crystal, symmetry, case, lab value, method, volume [Å³/atom]
rutile RuO₂, -, (001) in-plane biaxial strain of -0.75%, unstrained RuO2 (P42/mnm): volume = 10.45 Å³/atom (diffraction), GFN1-xTB (tight binding), 10
GaAl₃P₃Sb, Cm, at 4 GPa, -, DFT-r2SCAN, 21